We ran HSEsol on CdTl2GeSe4 (space group I-42m) and found that its calculated minimum direct band gap is 0.99 eV, its density is 7.12 g/cm^3 and its energy relative to competing phases is -9 meV per atom. In experiments on it, the band gap is 1.71 eV (tetragonal) and the density is 6.995 g/cm³ (tetragonal, calculated from X-ray cell).
When La3Ti2N5I2 (space group Cmmm) is calculated with r2SCANh, the calculated minimum direct band gap is 2.09 eV, the density is 5.64 g/cm^3 and the energy relative to competing phases is -109 meV per atom.
We ran HSE06 on MgAg2O2 (space group P4_12_12) and found that its calculated minimum direct band gap is 1.79 eV, its density is 6.27 g/cm^3 and its energy relative to competing phases is 65 meV per atom.
We ran r2SCAN+rVV10 on indium(III) selenide (space group R3m) and found that its calculated minimum direct band gap is 1.13 eV. As measured, it has a band gap of 1.42 eV (alpha, 3R rhombohedral, single crystal, UV-vis absorption).
We ran r2SCAN+U on FeKO3 (space group Fd-3m) and found that its calculated minimum direct band gap is 0.65 eV.
When double perovskite MnNiTl2O6 is calculated with r2SCAN+U, the calculated minimum direct band gap is 0.97 eV.
We ran HSE06 on trirubidium heptaphosphide (space group P4_1) and found that its calculated minimum direct band gap is 3.06 eV, its density is 2.45 g/cm^3 and its energy relative to competing phases is 23 meV per atom.
We ran HSE06 on indium monosulfide (space group I4/mcm) and found that its calculated minimum direct band gap is 0.56 eV. Measurements on InS (Pnnm) find a smallest direct gap of 2.45 eV (single crystal, 290 K, electroreflectance).